Computed values

Within SevenNet-0 (machine-learned potential), WCo2Al [P4/mmm] is found to have an elastic constant C44 of 87.16 GPa, a Poisson's ratio (Hill average) of 0.395, a longitudinal speed of sound in a polycrystal of 5.245 km/s, a transverse speed of sound in a polycrystal of 2.183 km/s and an elastic Debye temperature of 315.8 K.

In the lab, SnTe (Fm-3m) shows a Poisson's ratio of 0.267 (isotropic average of measured elastic constants), a longitudinal speed of sound of 3250 m/s (ultrasonic pulse echo), a transverse speed of sound of 1838 m/s, or 1.838 km/s and a Debye temperature of 130 K (calorimetric, thermodynamic Debye temperature). Within PET-OMAD-S (machine-learned potential), SnTe [R3m] is found to have an elastic constant C44 of 42.94 GPa, a Poisson's ratio (Hill average) of 0.286, a longitudinal speed of sound in a polycrystal of 3.308 km/s, a transverse speed of sound in a polycrystal of 1.811 km/s and an elastic Debye temperature of 191.5 K.